Calculated properties

Task: estimate the r2SCAN result for tetragonal CoIrPt (space group I4mm).
Answer: lattice constant a 2.698 Å and lattice constant c 11.18 Å

Task: estimate the r2SCAN result for Bi-site Sn in orthorhombic BiNi2Sc4Zr (space group Fmmm) (on 1 of 4 sublattice sites).
Answer: lattice constant a 9.822 Å, lattice constant b 9.828 Å, lattice constant c 13.52 Å, mean distance from the doped site to its 10 nearest neighbours 3.089 Å and change in volume per atom -0.420 %

Task: estimate the r2SCAN result for triclinic S5SeZn6 (space group P1).
Answer: lattice constant a 3.839 Å, lattice constant b 3.839 Å and lattice constant c 19.00 Å

Q: What does r2SCAN give for Cl substituting for Se in InAlSe2 (space group I4/mcm) (1 in 16)?
A: The lattice constant a is 8.365 Å, the lattice constant c is 6.052 Å, the mean distance from the doped site to its 2 nearest neighbours is 2.316 Å and the change in volume per atom is 2.825 %.

Task: estimate the r2SCAN result for tetragonal Pd2Ti (space group I4mm).
Answer: lattice constant a 9.743 Å and lattice constant c 8.662 Å

Task: estimate the r2SCAN result for O-site S (next to 2 Al, 1 Mg and 1 Zn) in rhombohedral ordered Mg0.5Zn0.5Al2O4 (space group R3m) (on 1 of 16 sublattice sites).
Answer: lattice constant a 5.787 Å, lattice constant c 14.32 Å, mean distance from the doped site to its 4 nearest neighbours 2.227 Å and change in volume per atom 4.371 %

Q: What does r2SCAN give for Hg2STe (space group I-42d)?
A: The lattice constant a is 6.259 Å and the lattice constant c is 12.43 Å.

Task: estimate the r2SCAN result for orthorhombic CuLa2S5Sb (space group Ima2).
Answer: lattice constant a 13.30 Å, lattice constant b 7.605 Å and lattice constant c 7.707 Å
When it is measured, a = 13.401, b = 7.592, c = 7.598 Å (single crystal, single-crystal X-ray diffraction, on the paper's own axes).

Q: What does r2SCAN give for N substituting for C in Nb2AuC (space group P63/mmc) (1 in 8)?
A: The lattice constant a is 3.161 Å, the lattice constant c is 13.80 Å, the mean distance from the doped site to its 6 nearest neighbours is 2.174 Å and the change in volume per atom is -0.205 %.

Q: What does HSE06 give for tetragonal CaO4Sc2 (space group I41/amd)?
A: The lattice constant a is 6.422 Å and the lattice constant c is 9.088 Å.

Q: What does r2SCAN give for Na2MgIrO4 (space group P2/m)?
A: The lattice constant a is 5.239 Å, the lattice constant b is 3.132 Å and the lattice constant c is 5.541 Å.

Task: estimate the HSE06 result for S substituting for O (5-fold site) in CaPdO3 (space group Cmcm) (1 in 30).
Answer: lattice constant a 3.099 Å, lattice constant b 9.961 Å, lattice constant c 7.366 Å, mean distance from the doped site to its 2 nearest neighbours 2.211 Å and change in volume per atom 2.360 %

Task: estimate the r2SCAN result for orthorhombic Ag6Au (space group Fmmm).
Answer: lattice constant a 4.106 Å, lattice constant b 4.099 Å, lattice constant c 28.83 Å, density 11.56 g/cm³, mean distance to the nearest neighbour 2.900 Å and mean distance from Au to its 12 nearest neighbours 2.910 Å

Task: estimate the PBEsol result for tetragonal AuFePt2 (space group P4/mmm).
Answer: lattice constant a 2.761 Å, lattice constant c 7.712 Å, density 18.16 g/cm³, mean distance to the nearest neighbour 2.648 Å and shortest distance between two atoms 2.610 Å

Task: estimate the r2SCAN result for Ni-site Cu (site 2 of 7) in monoclinic Ge5Ni7PtSi3 (space group Pm) (on 1 of 14 sublattice sites).
Answer: lattice constant a 5.291 Å, lattice constant b 3.460 Å, lattice constant c 11.61 Å, mean distance from the doped site to its 10 nearest neighbours 2.575 Å and change in volume per atom 0.745 %

Task: estimate the HSE06 result for Ge substituting for Ti in ilmenite-type ZnTiO3 (space group R-3) (1 in 8).
Answer: lattice constant a 5.058 Å, lattice constant c 13.90 Å, mean distance from the doped site to its 6 nearest neighbours 1.912 Å and change in volume per atom -0.486 %

Q: What does PBEsol give for Ca-site Gd in scheelite-type CaMoO4 (space group I41/a) (on 1 of 4 sublattice sites)?
A: The lattice constant a is 5.201 Å, the lattice constant c is 11.23 Å, the mean distance from the doped site to its 8 nearest neighbours is 2.380 Å and the change in volume per atom is -0.780 %.

Task: estimate the r2SCAN result for Sn-site In (site 5 of 5) in monoclinic Ge3Si4Sn5 (space group Pm) (on 1 of 10 sublattice sites).
Answer: lattice constant a 7.379 Å, lattice constant b 4.121 Å, lattice constant c 10.41 Å, mean distance from the doped site to its 4 nearest neighbours 2.668 Å and change in volume per atom -0.416 %

Task: estimate the r2SCAN result for monoclinic BaGaSb3Sn (space group P21/m).
Answer: lattice constant a 9.239 Å, lattice constant b 4.515 Å, lattice constant c 9.717 Å, density 5.691 g/cm³, mean distance to the nearest neighbour 2.925 Å and β of the conventional cell 95.87 °

Q: What does r²SCAN+D3(BJ) give for Se-site Sb (site 6 of 7) in monoclinic ordered Sn0.75Ge0.25S0.25Se1.75 (space group Cm) (on 1 of 21 sublattice sites)?
A: The lattice constant a is 13.66 Å, the lattice constant b is 3.781 Å, the lattice constant c is 13.22 Å, the mean distance from the doped site to its 3 nearest neighbours is 2.831 Å and the change in volume per atom is 0.354 %.

Q: What does r2SCAN give for Ba-site Y in trigonal Ba2S3Sr (space group P-3m1) (on 1 of 18 sublattice sites)?
A: The lattice constant a is 4.425 Å, the lattice constant c is 10.86 Å, the mean distance from the doped site to its 6 nearest neighbours is 2.869 Å and the change in volume per atom is -1.778 %.

Task: estimate the r2SCAN result for Au substituting for Si in TaSi2 (space group P3212) (1 in 18).
Answer: lattice constant a 4.802 Å, lattice constant c 6.610 Å, mean distance from the doped site to its 14 nearest neighbours 2.880 Å and change in volume per atom 1.862 %

Q: What does r2SCAN give for Mn substituting for Fe in RbFeS2 (space group Immm) (1 in 8)?
A: The lattice constant a is 5.434 Å, the lattice constant b is 6.945 Å, the lattice constant c is 11.51 Å, the mean distance from the doped site to its 4 nearest neighbours is 2.222 Å and the change in volume per atom is 0.249 %.

Q: What does r2SCAN give for trigonal As2Ti6Zn (space group P31m)?
A: The lattice constant a is 6.884 Å and the lattice constant c is 3.518 Å.